DFT-PBEsol predicts that IrNi3Ge2Si2 (space group Pm) (+2% biaxial strain in the (001) plane) has a calculated energy band gap of 0.00 eV.
DFT-PBE predicts that monoclinic NbWAsP3 (space group Cm, No. 8) (biaxially strained by -1.2% in the (001) plane) has a mean density of states in a window of roughly ±0.2 eV centred on EF of 0.368 states/eV per atom.
DFT (LDA) predicts that α-cristobalite germania (space group P4_12_12, No. 92) has a hole effective mass (harmonic mean over directions) of 2.652 m_e.
PBE+D3(BJ) gives HfTiI8 (space group P2) (+1% uniaxial strain along [100]) a cell length a of 6.958 Å, a b-axis lattice constant of 8.205 Å, a lattice constant c of 7.067 Å, a D_calc of 5.391 g/cc, a mean NN distance of 2.710 Å and a minimum first-shell distance around Ti of 2.579 Å.
SevenNet-0 (machine-learned potential) gives tetragonal cadmium manganese selenide CdMnSe2 (space group I-42d, No. 122) (remark: without LO-TO splitting) a maximum zone-center phonon frequency (no LO-TO splitting) of 210 cm⁻¹.
vdW-DF-cx predicts that tetragonal CrPO5 (space group P4/n, No. 85) has an electron band mass of 2.69 m_e.
optB88-vdW predicts that hexagonal zirconium mononitride (ZrN) (space group P6_3/mmc, No. 194) (biaxially strained by +1.6% in the (0001) plane) (remark: without LO-TO splitting) has a maximum zone-center phonon frequency (no LO-TO splitting) of 615 cm⁻¹.
HSE06@PBE predicts that Na3Cl2I (space group P-3m1) (+0.8% biaxial strain in the (0001) plane) has a calculated energy band gap of 3.90 eV.
PET-OMat-S (machine-learned potential) predicts that tetragonal intermetallic Mg2PdZn (space group P4/mmm, No. 123) (+1% axial strain in the [001] direction) has a cell volume per atom of 17.0 Å³/atom.
HSE06@PBE gives orthorhombic zinc tin oxide ZnSnO2 (space group Imma, No. 74) a calculated direct band gap of 2.680 eV.
Experimentally, AlBO3 (R-3c) has a = 4.464, c = 13.745 Å (X-ray diffraction at ambient conditions). DFT-PBEsol gives calcite-type aluminum orthoborate a cell length a of 4.485 Å, a lattice constant c of 13.77 Å, a D_calc of 3.565 g/cc and a mean NN distance of 1.492 Å.
DFT-PBE gives monoclinic intermetallic CoCu3Al5 (space group P2/m, No. 10) (at 6 gigapascals) a magnetization M of 0.02 Bohr magnetons per atom.
DFT-PBE gives a 2D sheet of hafnium zirconium titanium selenide HfZrTiSe6 a formation energy of -1.26 eV/atom.
PBEsol+D3 gives cubic aluminium phosphide an arithmetic mean of the Voigt and Reuss shear moduli of 45.11 GPa, a Hill-averaged Young's modulus of 115.5 GPa, an elastic tensor component C11 of 127.4 GPa, an elastic tensor component C12 of 67.45 GPa and an elastic tensor component C44 of 59.37 GPa.
PET-OMat-S (machine-learned potential) predicts that 1T-lithium titanium disulfide (space group P-3m1, No. 164) has a formation energy of -1.44 eV/atom.
DFT-PBEsol predicts that tetragonal intermetallic Hg2Cd (space group I4/mmm, No. 139) has a mean density of states in a window of roughly ±0.2 eV centred on EF of 0.295 states/eV per atom.
Experimentally, LaFe2BiO6 (orthorhombic perovskite, Pnma) has a band gap of 2.17 eV (ceramic, UV-Vis-NIR diffuse reflectance). DFT-PBEsol predicts that rhombohedral lanthanum iron bismuth oxide LaFe2BiO6 (space group R32, No. 155) has a calculated energy band gap of 0.00 eV.
DFT-PBEsol predicts that trigonal indium aluminum arsenide InAl2As3 (space group P3m1, No. 156) has an arithmetic mean of the Voigt and Reuss shear moduli of 34.45 GPa, a Hill-averaged Young's modulus of 88.04 GPa, an elastic tensor component C11 of 118.5 GPa, an elastic tensor component C12 of 43.05 GPa and an elastic tensor component C13 of 35.84 GPa.
DFT-PBEsol predicts that tetragonal intermetallic Zr2PdNi (space group P4/mmm, No. 123) has an elastic tensor component C13 of 152.2 GPa, an elastic tensor component C33 of 165.1 GPa, an elastic tensor component C44 of 22.49 GPa and a ν (Hill average) of 0.457.
mBJ predicts that Cd3Be2S5 (space group R3m) has an electron band mass of 0.31 m_e.
As measured, unstrained La2O3 (Ia-3) has a volume of 18.62 Å³/atom (diffraction). DFT-PBEsol predicts that hexagonal La2O3 (space group P-3m1) (+3% biaxial strain in the (0001) plane) has a cell volume per atom of 16.2 Å³/atom.
SevenNet-l3i5+D3(BJ) (machine-learned potential) gives Sc3InAlN5 (space group Cm) a cell volume per atom of 11.0 Å³/atom.
rev-vdW-DF2 predicts that Pb2Si6C7Ge (space group P3m1) (-3.6% biaxial strain in the (0001) plane) has a cell volume per atom of 12.9 Å³/atom.
Experiment gives Si0.5Ge0.5 (diamond-type random alloy, Fd-3m) a highest zone-centre phonon of 490 cm⁻¹ (film, 300 K, Raman scattering). Tersoff (force field) predicts that monoclinic SiGe (space group Cm, No. 8) (at 1 gigapascals) (remark: without LO-TO splitting) has a maximum zone-center phonon frequency (no LO-TO splitting) of 519 cm⁻¹.